Calculated properties

Crystal, Symmetry, System, Functional, Result, experiment
GeO4Zr, I41/a, temperature: 600, Boltzmann equation in the hybrid HSE06, "average lattice thermal conductivity at 600 K from the Boltzmann transport equation (HSE06) 6.65 W/mK; lowest principal lattice thermal conductivity (LTC) at 600 K from an HSE06 phonon BTE calculation 4.92 W/mK; κ_L,max/κ_L,min at 600 K (HSE06, BTE) 1.53; average phonon linewidth as a percentage of frequency at 600 K from a BTE calculation at the HSE06 level 2.48 %; off-diagonal share of the lattice thermal conductivity at 600 K in an HSE06 BTE calculation 10.02 %", -
AsMg2MnO6, P1, -, Boltzmann equation in r2SCAN+U, κ_C/(κ_P + κ_C) at T = 300 K (r2SCAN+U phonon BTE) 3.00 %; mean fractional phonon linewidth ⟨Γ/ω⟩ at T = 300 K from r²SCAN+U 1.3 %, -
InSbSe, Pm, -, r2SCAN+rVV10, calculated Kane energy E_P of the lowest direct interband transition 0.24 eV, -
AgGaPd2, P4/mmm, -, r2SCAN, cell volume per atom 15.2 Å3/atom, -
AlCo6Mn5, Cmmm, -, PBEsol, minimum eigenvalue of the electron-phonon resistivity tensor ρ_e-ph at 300 K 25.79 μΩ cm, -
Mn3Pd7, Cmmm, -, r2SCAN+rVV10, ratio of the second-largest to the largest principal plasma energy 0.93; fraction of incident solar radiation absorbed by a flat surface 37 %; light transmittance τ_v of a layer of thickness 10 nm under daylight illumination 18 %; plasmonic figure of merit −ε′/ε″ at 633 nm 0.04; reflectivity at 633 nm 58 %; polarization-dependent reflectance difference (633 nm) 3 points, -
NiMnFeS4, Imma, -, r2SCAN, TD-DFT optical penetration depth δ_p at λ = 30.4 nm 52.3 nm; TD-DFT optical penetration depth δ_p at λ = 58.4 nm 11.4 nm; reflectance at a wavelength of 30.4 nm from time-dependent density functional theory 0.30 %; reflectance at a wavelength of 58.4 nm from time-dependent density functional theory 16.9 %, -
Ba2Sr2CaTi5O15, Pm, (110) surface, r2SCAN, specific surface energy 1.15 J/m^2, -
Fe7Co, Im-3m, "wavelength: 633, thickness: 10", r2SCAN, minimum plasma energy over polarizations 6.21 eV; ratio of the second-largest to the largest principal plasma energy 1; reflectivity at 633 nm 53 %; plasmonic figure of merit −ε′/ε″ at 633 nm 0.04; color coordinate L* 77; redness (a*) 1, -
GaLa3O6, Cmc21, (201) facet, r2SCAN, specific surface energy 1.10 J/m^2, -
ordered Mg0.25Hg0.75Te, P-43m, -, phonons at Γ and the response to a field (r2SCAN+rVV10), total (electronic + ionic) dielectric constant passed to AMSET 18.0; effective phonon energy for polar optical scattering 11 meV, -
AlCuSeTe, Cc, -, HSE06, cell volume per atom 24.7 Å3/atom, -
Sc3Fe7B2, R-3m, (10-11) surface, r2SCAN, work function 3.37 eV, -
Hf2Si, I4/mcm, -, PBEsol, incompressibility 149 GPa, -
LiSr3Tl, Cmcm, -, r2SCAN, energy width of the hyperbolic regime 0.00 eV; C* value in CIELAB colour space 5; color coordinate L* 74.8; redness (a*) 5; color coordinate b* 0.0; minimum plasma energy over polarizations 2.19 eV, -
O3SiSr, P-1, -, r2SCAN, cell volume per atom 14.2 Å3/atom, "O3SiSr (C2/c): volume 14.87 Å³/atom (293 K, diffraction)"